Simulation summary

| Crystal | Symmetry | Case | Functional | Remark | Highest Γ-point phonon frequency [cm⁻¹] | experimental value |
|---|---|---|---|---|---|---|
| orthorhombic AgAlO<sub>2</sub> | - | -1.2% biaxial strain parallel to (010) | PBEsol | without LO-TO splitting | 863 | unstrained AgAlO2 (3-layer polytype, R-3m): highest zone-centre phonon = 711 cm⁻¹ (powder, Raman) |
| wurtzite CdS | P63mc | - | PBE+D3 | without LO-TO splitting | 291 | CdS (F-43m): highest zone-centre phonon = 246 cm⁻¹ (film, 4.1 nm, 100 K, in situ resonant Raman) |
| Pt<sub>2</sub>CuAl | P4/mmm, No. 123 | ε_[001] = +1.2%, uniaxial | PBEsol | without LO-TO splitting | 261 | - |
| Ta<sub>2</sub>CuAl<sub>5</sub> | P4/mmm, No. 123 | - | EAM (force field) | without LO-TO splitting | 311 | - |